Simulation summary

When ordered Sc0.5In0.5N (space group I41/amd) ((001)-plane biaxial strain: +1.5%, cell clamped out of plane) is calculated with PET-MAD-S 1.6+D3(BJ) (machine-learned potential), the energy relative to the unstrained cell is 7.304 meV/atom and the mean in-plane stress, positive in tension is 6.324 GPa.
When Mg4Mn4SnSi2Ge (space group I4mm) is calculated with PBEsol+SOC, the density of states within about 0.4 eV of the Fermi level is 0.679 states/eV per atom, the largest spin moment on one atom is 2.434 μB and the largest orbital moment on one atom, in size is 0.027 μB.
We ran rVV10 on Ti3S2O4 (space group C2/m) (remark: doubtful: the cell and its end members may not have kept one structure) and found that its energy of mixing from TiS2 and TiO2 in the P-3m1 structure is 11.04 meV/atom.
When intermetallic MnFe2Al (space group Fm-3m) is calculated with DFT (PBEsol) (remark: not the ground state), the magnetic moment is 0.51 μB per atom. When it is measured, the saturation moment per atom is 0.395 μB (magnetization).
We ran DFT (LDA) on chalcopyrite GaAgS2 (space group I-42d) and found that its volume is 20.3 Å³ per atom. Measurements on GaAgS2 (I-42d) find a volume of 21.15 Å³/atom (diffraction).
We ran DFT (PBEsol) on iron arsenide (Fe3As2) (space group P-3m1) (with the lattice vectors of Ru3As2) (remark: doubtful; without LO-TO splitting) and found that its highest zone-center phonon is 274 cm⁻¹.
We ran DFT (LDA) on ZnRa2TeO6 (space group Fm-3m) and found that its lowest optical phonon at the zone centre (negative if imaginary) is 105.3 cm⁻¹.
When K2NiF4-type Rb2ZnF4 (space group I4/mmm) is calculated with AM05, the lowest optical phonon at the zone centre (negative if imaginary) is 73.27 cm⁻¹.
We ran DFT (r2SCAN) on beta-Sn (space group I41/amd) (+1% biaxial strain in the (110) plane) and found that its density of states within about 0.2 eV of the Fermi level is 0.452 states/eV per atom, its mean Fermi velocity is 12.99 10⁵ m/s, its Drude plasma energy (mean over directions) is 8.862 eV, its resistivity times mean free path, ρλ (mean over directions) is 8.933 10⁻¹⁶ Ω m², its energy relative to the unstrained cell is 1.705 meV/atom and its mean in-plane stress, positive in tension is 1.053 GPa.
We ran DFT (r2SCAN) on V6Al2C (space group Immm) and found that its elastic Debye temperature is 568.4 K.
We ran DFT (r2SCAN) on Mg3HgZn4Te8 (space group P3m1) and found that its theoretical band gap is 1.06 eV.
When ordered Cd0.75Mg0.25Se (space group I-42m) is calculated with DFT (r2SCAN), the lowest optical phonon at the zone centre (negative if imaginary) is 47.93 cm⁻¹.